DFT results

Ga7AlP2As6 [R3], +1.2% biaxial strain in the (0001) plane by DFT-PBEsol → strain-induced change in total energy 2.709 meV atom⁻¹, mean in-plane stress (negative in compression) 1.840 GPa
hexagonal RhCo$_{2}$ [P-6m2], -1% uniaxial deformation along [0001] by DFT-PBE → V/N 12 A^3/atom
ZrSiC2 [R3m], +3.6% biaxial strain in the (0001) plane by PET-MAD-S 1.6 (machine-learned potential) → V/N 14 A^3/atom
CoNiAl2 [P4mm] by DFT-PBEsol → ΔE$_{f}$ -0.3 eV/atom
ZrF [R-3m] by optB88-vdW → V/N 17 A^3/atom
trigonal Zr$_{2}$NbO$_{6}$ [P-3m1] by SCAN → density of states N(E) averaged over approximately E$_{F}$ ± 0.2 eV 0.675 states/eV per atom
SiGe [P-3m1], +4.5% biaxial strain in the (0001) plane by DFT-PBE → computed band gap 0.0 eV; vs measured: Si0.5Ge0.5 (alloy, amorphous): optical gap 1.45 eV (film, hydrogenated a-Si,Ge:H, about 50 at.% Ge, glow discharge, Tauc plot)
rhombohedral Pb$_{6}$GaBi [R-3m] by DFT-PBE → V/N 31 A^3/atom
trigonal HfSSe [P3m1] by rev-vdW-DF2 → V/N 23 A^3/atom
hexagonal GdH$_{3}$O$_{3}$ by DFT-PBE → V/N 9 A^3/atom; vs measured: volume 9.00 Å³/atom (diffraction)
tetragonal Sr$_{2}$FeOsO$_{6}$ [I4/mmm] by DFT (r2SCAN) → DOS spin polarization near E$_{F}$ 25.95 %
orthorhombic ordered Ba$_{0.5}$Sr$_{0.5}$ZrO$_{3}$ [Amm2], +4.5% [010]/[001] shear strain by DFT-PBEsol → strain-induced change in total energy 6.327 meV atom⁻¹, tangential stress 3.229 GPa
trigonal BaCa$_{2}$F$_{6}$ [P-3m1] by PET-MAD-S 1.6+D3(BJ) (machine-learned potential) → ΔE$_{f}$ -4.2 eV/atom
K4CuFeF8 [P4/mmm] by PBE+U → V/N 16 A^3/atom
CdSnO2 [P4/nmm], at 1 GPa by WC → computed lowest direct bandgap 1.290 eV
cubic Sb$_{2}$Hf$_{2}$O$_{7}$ [Fd-3m] by DFT-PBEsol → computed lowest direct bandgap 2.160 eV
trigonal PbSi$_{3}$C$_{2}$Ge$_{2}$ [P3m1] by GFN1-xTB (tight binding) → lowest optical-branch frequency at the BZ center (negative for an imaginary mode) 24.98 cm^-1
Bi [P4/nmm] by r2SCAN+rVV10 (remark: doubtful) → density of states N(E) averaged over approximately E$_{F}$ ± 0.4 eV 0.539 states/eV per atom
orthorhombic CoPd$_{2}$Ni$_{3}$ [Amm2], (001) in-plane biaxial strain of -3.6% by DFT-PBE → longest Pd–X distance (X = first-shell neighbor) 2.687 Å, strain perpendicular to the (001) plane 4.725 %
trigonal ordered Mg$_{0.5}$Cd$_{1.5}$CuO$_{3}$ [P3m1], (0001) in-plane biaxial strain of +1.6% by rSCAN → computed band gap 0.0 eV
rhombohedral MgPbSSe [R3m], -2.4% (11-20) biaxial strain, out-of-plane dimension fixed by DFT-PBE (remark: doubtful) → mean electronic dielectric constant ε$_{∞}$ 9.862, direction-averaged n(0) 3.140
rhombohedral Re$_{3}$FeSi$_{4}$ [R3] by DFT-PBE → ΔE$_{f}$ -0.3 eV/atom
trigonal VSiC$_{2}$ [P3m1], +1.6% (0001) biaxial strain, out-of-plane dimension fixed by PET-OMAD-S (machine-learned potential) → strain-induced change in total energy 8.316 meV atom⁻¹, mean in-plane stress (negative in compression) 7.450 GPa
LaBiAl2O6 [P4/nbm] by DFT-PBEsol → V/N 11 A^3/atom